Calculated properties

When orthorhombic Si₃N₂O₃ (space group Cmcm) is calculated with r²SCAN (remark: doubtful: it relaxed to a cell whose proportions differ from the given one's by over 8%; without LO-TO splitting), the ω_max(Γ) is 1154 cm^-1.
We ran r²SCAN on monoclinic PbCdSn₂Se₄ (space group P2/m) (+0.8% (001) biaxial strain) (remark: without LO-TO splitting) and found that its ω_max(Γ) is 153 cm^-1.
We ran EAM (force field) on cubic Ti₆PdPt (space group Pm3̄) (+0.75% (110) biaxial strain) (remark: without LO-TO splitting) and found that its ω_max(Γ) is 411 cm^-1.
When BaSrCa2O2Se2 (space group P3m1) (on the lattice of BaSrCa2O2S2) is calculated with MACE-MPA-0 (machine-learned potential) (remark: without LO-TO splitting), the ω_max(Γ) is 559 cm^-1.
We ran r²SCAN on tetragonal SrMgScPt₂ (space group I4̄m2) (at the lattice parameters of SrMgTiPt₂) (remark: without LO-TO splitting) and found that its ω_max(Γ) is 324 cm^-1.
When PdPtAgGa (space group I4/mmm) (+2% biaxial strain in the (001) plane) is calculated with PBEsol (remark: without LO-TO splitting), the ω_max(Γ) is 222 cm^-1.
We ran r²SCAN on Ga5P3Sb2 (space group R3m) (+2% biaxial strain in the (11-20) plane) (remark: without LO-TO splitting) and found that its ω_max(Γ) is 351 cm^-1.
We ran r²SCAN on orthorhombic CuGaSTe (space group I2₁2₁2₁) (remark: without LO-TO splitting) and found that its ω_max(Γ) is 302 cm^-1.
We ran PET-OMAD-S (machine-learned potential) on trigonal BaPb₂Te₃ (space group P3̄m1) (at the lattice parameters of BaSn₂Te₃) (remark: without LO-TO splitting) and found that its ω_max(Γ) is 126 cm^-1.
We ran GFN1-xTB (tight binding) on tetragonal ordered Si₀.₂₅Ge₀.₇₅ (space group I4̄2d) (remark: without LO-TO splitting) and found that its ω_max(Γ) is 317 cm^-1.
When tetragonal Ir₂PdGa (space group P4/mmm) (at the lattice parameters of Ir₂NiGa) is calculated with PBEsol (remark: without LO-TO splitting), the ω_max(Γ) is 289 cm^-1.
When triclinic TlTeS (space group P1) (+2.25% (001) biaxial strain) is calculated with r²SCAN (remark: without LO-TO splitting), the ω_max(Γ) is 333 cm^-1.
When unstrained HfSiO4 (I41/amd) is measured, the highest zone-centre phonon is 1018 cm⁻¹ (Raman spectroscopy). When HfSiO4 (space group I41/amd) (-1% uniaxial strain along [110]) is calculated with PBEsol (remark: without LO-TO splitting), the ω_max(Γ) is 1009 cm^-1.
We ran SevenNet-l3i5 (machine-learned potential) on triclinic Cs₃CuF₆ (space group P1̄) (at p = 4 GPa) (remark: doubtful; without LO-TO splitting) and found that its ω_max(Γ) is 484 cm^-1.
We ran PET-OMAD-S+D3(BJ) (machine-learned potential) on monoclinic Ag₂InGaSe₂Te₂ (space group C2) (+3% (001) biaxial strain) (remark: without LO-TO splitting) and found that its ω_max(Γ) is 213 cm^-1.
When Ga4AsSb3 (space group P3m1) (on the lattice of In4AsSb3) is calculated with r²SCAN (remark: without LO-TO splitting), the ω_max(Γ) is 195 cm^-1.
When tetragonal Cs₂KOCl (space group P4/mmm) is calculated with vdW-DF3-opt1 (remark: without LO-TO splitting), the ω_max(Γ) is 275 cm^-1.
When monoclinic Li₂ZnSiS₂Te₂ (space group C2) is calculated with r²SCAN (remark: without LO-TO splitting), the ω_max(Γ) is 504 cm^-1.
We ran PET-OMAD-S (machine-learned potential) on tetragonal Al₄NPAs₂ (space group P4̄m2) (remark: without LO-TO splitting) and found that its ω_max(Γ) is 496 cm^-1.
When cubic HfAuCu₄ (space group F4̄3m) is calculated with WC (remark: without LO-TO splitting), the ω_max(Γ) is 381 cm^-1.
When tetragonal Fe₃CoPt₂ (space group P4/mmm) is calculated with MACE-MPA-0 (machine-learned potential) (remark: without LO-TO splitting), the ω_max(Γ) is 244 cm^-1.
When triclinic Ba₂Te₂SeS (space group P1) (-2.4% (001) biaxial strain) is calculated with r²SCAN (remark: without LO-TO splitting), the ω_max(Γ) is 264 cm^-1.
When MgBeZn2O4 (space group I-42m) is calculated with PBEsol (remark: without LO-TO splitting), the ω_max(Γ) is 660 cm^-1.
When monoclinic SnCdHgZnS₄ (space group Pm) is calculated with PBEsol (remark: without LO-TO splitting), the ω_max(Γ) is 316 cm^-1.
When trigonal Sn₃S₂Se₄ (space group P3̄m1) (at the lattice parameters of Zr₃S₂Se₄) is calculated with rVV10 (remark: without LO-TO splitting), the ω_max(Γ) is 315 cm^-1.
When orthorhombic Mn₂GeSe₄ (space group Cmmm) (at the lattice parameters of Mn₂SnSe₄) is calculated with r²SCAN (remark: without LO-TO splitting), the ω_max(Γ) is 238 cm^-1.
When tetragonal Pb₂CaAsBr₂Cl (space group P4/mmm) (at the lattice parameters of Pb₂CaSbBr₂Cl) is calculated with LDA (remark: without LO-TO splitting), the ω_max(Γ) is 146 cm^-1.
When orthorhombic RhCu₂Al₄ (space group Cmmm) is calculated with LDA (remark: without LO-TO splitting), the ω_max(Γ) is 384 cm^-1.
When TiPt3S3Se5 (space group Pm) (on the lattice of ZrPt3S3Se5) is calculated with r²SCAN+D3(BJ) (remark: without LO-TO splitting), the ω_max(Γ) is 369 cm^-1.
When trigonal SrMgCu₂As₂ (space group P3̄m1) is calculated with r²SCAN (remark: without LO-TO splitting), the ω_max(Γ) is 259 cm^-1.
We ran HSE06 on orthorhombic cobalt digermanide (space group Pnnm) (remark: without LO-TO splitting) and found that its ω_max(Γ) is 317 cm^-1.
When MgZn2S2Se (space group I-4m2) is calculated with PET-OMAD-S+D3(BJ) (machine-learned potential) (remark: without LO-TO splitting), the ω_max(Γ) is 376 cm^-1.